Calculated properties

formula  space group  case  method  remark  V/N [Å^3/atom]  lab value
orthorhombic LiAgS  Cmme  -  MACE-MPA-0 (machine-learned potential)  -  19.8  -
tetragonal lithium indium oxide  I-42d  -  r2SCAN+D3(BJ)  -  12.6  -
tetragonal HfSi3C4  P-4m2  -  DFT (PBEsol)  -  11.6  -
orthorhombic manganese(II) oxide  Cmc2_1  -  HSEsol  doubtful: it relaxed to a cell whose proportions differ from the given one's by over 8%  12.8  MnO (Fm-3m): volume 11.02 Å³/atom (diffraction)
monoclinic InGa3P2Bi2  Pm  -  r2SCAN meta-GGA  -  26.9  -
cubic cesium sodium iron chloride  -  -  mBEEF  -  28.7  volume 27.64 Å³/atom (300 K, diffraction)
rhombohedral NaCeS2  R-3m  -  DFT-LDA  -  22.6  -
trigonal PdCuSb2  P-3m1  -  r2SCAN+SOC  -  20.1  -
B20 osmium monosilicide  -  -  r2SCAN meta-GGA  -  13.5  volume 13.22 Å³/atom (diffraction)
tetragonal Ag8Al  I4/mmm  -  HISS  -  17.4  -
Sn2Te  P63/mmc  -  r2SCAN meta-GGA  -  30.5  -
hexagonal LiTaO2  P6_3/mmc  -  DFT (PBEsol)  -  9.4  -
tetragonal SrMg2Al2  I4/mmm  -  HISS  -  25.4  -
Ruddlesden-Popper strontium orthotitanate  -  -  rigid-ion Morse (force field)  -  13.8  volume 13.58 Å³/atom (diffraction)
Pt6SnPb5  R32  -0.75% biaxial strain in the (0001) plane  PET-MAD-S 1.6 (machine-learned potential)  -  21.9  -
trigonal PdTeSe  P3m1  -  OFR2  -  21.7  -